DFT results

monoclinic Pb3CdSeTe3 in #8, (001) biaxial strain, ε_∥ = +3%, ε_⊥ = 0 | DFT (r2SCAN) | nearest-neighbor distance averaged over all atoms: 3.030 angstrom | d_min(Cd–first shell): 2.766 angstrom | distance from Cd to its farthest first-shell neighbor: 3.810 angstrom
CoPt2Ni6 in C2/m | DFT (PBEsol) | density: 12.81 g/cm³ | nearest-neighbor distance averaged over all atoms: 2.475 angstrom | unit-cell edge length a: 10.76 angstrom | b: 3.567 angstrom | c-axis length: 5.714 angstrom | cell angle beta (conventional cell): 108.7 °
monoclinic Fe7Ni in #10 | HSE12s | magnetic moment: 2.6 Bohr magnetons per atom
rhombohedral VHfTaS6 in #148, R-3-ordered, unlike-pair fraction 100% | r2SCAN+D3(BJ) | magnetic moment: 0.2 Bohr magnetons per atom
rhombohedral HfNb2WC4 in #160 | PET-OMAD-S (machine-learned potential) | cell volume per atom: 11 Å^3/atom
monoclinic C6N6S3 in #4, at 2 GPa | PBE0 | theoretical band gap: 2.6 eV
tetragonal Y2Pt5Si2 in #123 | PET-OMat-S (machine-learned potential) | cell volume per atom: 17 Å^3/atom
trigonal SrNiTeO6 in #149 | DFT (r2SCAN) | Debye temperature Θ_D from the average sound velocity: 456.9 K
trigonal TiPt2SSe5 in #156, (0001) biaxial strain, ε_∥ = +3%, ε_⊥ = 0 | GFN1-xTB (tight binding) (remark: doubtful: it relaxed to a cell whose proportions differ from the given one's by over 8%) | density of states within about 0.2 eV of the Fermi energy: 1.249 states/eV per atom | energy relative to the unstrained structure: 15.19 meV atom⁻¹ | half-trace of the in-plane stress tensor (compression negative): 4.159 GPa
acetic acid (C2H4O2) in #33 | r2SCAN+D3(BJ) (remark: doubtful) | harmonic average of the effective mass of holes over crystal directions: 4.660 mₑ
triclinic Pb4Sb6S13 in #1, at 1 GPa | rVV10 | cell volume per atom: 25 Å^3/atom [lab value: Pb4Sb6S13 (P1) at ambient pressure: volume 25.01 Å³/atom (diffraction)]
Mg2Sc2Au in I4/mmm | DFT (r2SCAN) | compression modulus: 61 GPa
NaLiCuF6 in P-31c | N12 (remark: doubtful: it includes the strain energy of another functional's geometry) | ΔH_f: -1.9 eV/atom
rhombohedral MgLa2TiO6 in #148, same cell size and shape as MgLa2SnO6 | hybrid DFT (HSE06) | theoretical E_g (direct): 4.856 eV
tetragonal ScAuHg in #123, same cell size and shape as ScAuAg | optB88-vdW | density of states within about 0.2 eV of the Fermi energy: 0.478 states/eV per atom
wurtzite InAs, uniaxial [0001] strain of +1% | DFT (PBEsol) | energy relative to the unstrained structure: 0.711 meV atom⁻¹ | uniaxial stress (tension positive): 0.959 GPa